Computed values

Within GGA-PBEsol, Mn substituting for Sn in Ge3Sn [P-3m1] (1 in 8) (remark: doubtful: the moment doesn't fit the electron count, so bands are partly filled on this k-mesh) is found to have a net spin moment of the cell of 4.107 μB and a largest spin moment on one atom of 3.405 μB. A (100)-oriented surface of KCo2SbAs [I4mm, #107] (5.7-Å-thick slab) was studied in GGA-PBEsol, where its mean distance to the nearest neighbour equals 2.499 Å, its distance between the film's outermost nuclei equals 4.685 Å and its shortest distance between two atoms equals 2.212 Å. Within r²SCAN, a (110)-oriented surface of LiRh2As [Fm-3m, #225] (8.3-Å-thick slab) is found to have a surface energy of 1.10 J/m². Within LDA, Sc2InGa3Al6P12 [P1, #1] is found to have a volume of 21.1 Å³ per atom. A neutral vacant Pb site (site 2 of 2) in Pb2ZrTiO6 [P4mm, #99] (30-atom cell, μ_i = μ_i(pure element)) was studied in GGA-PBE, where its defect formation energy equals 4.08 eV. A (010)-oriented surface of SnGe2Te3 [Cm, #8] (4.2-Å-thick slab) was studied in GGA-PBE, where its calculated band gap equals 0.45 eV. alpha′-Ag3In [Pm-3m, #221] was studied in r2SCAN+D3(BJ)-ATM, where its volume equals 18.1 Å³ per atom. In the lab, it shows a volume of 17.79 Å³/atom (diffraction). A (100)-oriented surface of orthorhombic ZnSiN2 [Pna21, #33] (7.9-Å-thick slab) was studied in PET-OMat-S (machine-learned potential), where its surface energy equals 1.81 J/m². A (110)-oriented surface of Li2ClF [P4/mmm, #123] (16.5-Å-thick slab) was studied in AM05, where its surface energy equals -0.20 J/m². Si5GeC6 [P31m] was studied in PET-OMat-S (machine-learned potential), where its volume equals 10.8 Å³ per atom. Within PBE+D3(BJ), an As-on-S substitution (site 3 of 3) in ordered SnS1.5Se0.5 [P3m1, #156] (sublattice concentration 1/12) (remark: doubtful) is found to have a net spin moment of the cell of 0.108 μB and a largest spin moment on one atom of 0.020 μB. Within optB88-vdW, a P-on-S substitution (site 1 of 3) in TaMoS3Se [P3m1, #156] (sublattice concentration 1/12) is found to have a density of states within about 0.4 eV of the Fermi level of 0.372 states/eV per atom. A 2D sheet of InSbSeTe2 [R3m, #160] (3 monolayers) was studied in LDA (remark: doubtful), where its work function equals 5.00 eV. Within PET-OMat-S+D3(BJ) (machine-learned potential), a neutral vacant Ba site in cubic BaZrO3 [Pm-3m, #221] (40-atom cell, μ_i = μ_i(pure element)) is found to have a defect formation energy of 8.57 eV. A Fe-on-Co substitution (next to 6 Co) in Ti3Mo3Co7 [R3m, #160] (dopant: Fe, 14.3%) was studied in GGA-PBEsol, where its density of states within about 0.4 eV of the Fermi level equals 1.282 states/eV per atom, its spin polarisation near the Fermi level equals -1.20 %, its net spin moment of the cell equals 1.578 μB and its largest spin moment on one atom equals 1.149 μB. Within r²SCAN, a (11-20)-oriented surface of anti-CdCl2-type Cs2O [R-3m, #166] (10.3-Å-thick slab) is found to have a calculated smallest direct gap of 1.169 eV. In the lab, bulk Cs2O (R-3m) shows a smallest direct gap of 2.2 eV (powder, 4.2 K, optical absorption). ZrSSe [P-3m1] was studied in LDA, where its volume equals 22.4 Å³ per atom. Within WC, a (11-20)-oriented surface of WC-type VN [P-6m2, #187] (5.4-Å-thick slab) is found to have a work function of 3.84 eV. Measurements on VN (Fm-3m) find a work function of 3.56 eV. The (100) surface of α-cristobalite-like CO2 [P41212] (6.0 Å film) was studied in PBE0@PBE, where its electron affinity equals 2.69 eV. A (0001)-oriented surface of Fe3Sn [P63/mmc, #194] (8.5-Å-thick slab) was studied in GGA-PBEsol, where its net moment equals 1.68 μB per atom. Within GGA-PBEsol, a film, in (001) orientation, of ZrSiO4 (thickness ≈ 8 Å, Se substituted for the outermost O) is found to have a mean distance to the nearest neighbour of 1.874 Å, a height between the outermost atoms of 8.752 Å and a distance from a replaced site to the nearest atom of the rest of the film of 2.261 Å. A (10-10)-oriented surface of Zr3CN2 [P-3m1, #164] (8.5-Å-thick slab) was studied in PET-MAD-S 1.6 (machine-learned potential), where its surface energy equals 2.89 J/m². The (110) surface of WGeSi [I4mm] (6.9 Å film) was studied in GGA-PBE, where its mean distance to the nearest neighbour equals 2.553 Å, its distance between the film's outermost nuclei equals 5.114 Å and its shortest distance between two atoms equals 2.500 Å. Within r2SCAN+D3(BJ), a (100)-oriented surface of ordered Cd0.5Hg0.5S [Pca21, #29] (10.8-Å-thick slab) (remark: doubtful: it includes the strain energy of another functional's geometry) is found to have a surface energy of 0.41 J/m². A (110)-oriented surface of Rh (8.0-Å-thick slab) was studied in GGA-PBE, where its work function equals 4.47 eV. In experiments on it, the work function is 4.8 eV ((110) face). Within GGA-PBE, a (001)-oriented surface of tetragonal BaWO4 (9.7-Å-thick slab) is found to have a surface energy of 0.34 J/m². Li2ZrN2 [P-3m1, #164] was studied in GGA-PBEsol, where its volume equals 10.0 Å³ per atom. A (110)-oriented surface of AlN [F-43m, #216] (7.7-Å-thick slab) was studied in PBE+D3(BJ), where its ionization potential equals 5.40 eV. In experiments on AlN (P63mc), the ionisation energy is 9.5 eV (air-exposed epitaxial film, unchanged after sputter and anneal, synchrotron ARUPS). A Zr-on-Li substitution in LiMg7 [P-6m2, #187] (dopant: Zr, 11.1%) was studied in r2SCAN+D3(BJ), where its density of states within about 0.4 eV of the Fermi level equals 0.367 states/eV per atom. ordered Ge0.125Si0.875 [Pmm2, #25] was studied in GGA-PBEsol, where its lattice constant a equals 3.861 Å, its lattice constant b equals 7.720 Å and its lattice constant c equals 5.459 Å. Within GGA-PBEsol, a (010)-oriented surface of AlBNP [Cm, #8] (7.7-Å-thick slab) is found to have an electron affinity of 4.16 eV. The (010) surface of WMo [Cmmm] (9.0 Å film) was studied in PET-MAD-S 1.6 (machine-learned potential), where its surface energy equals 3.25 J/m².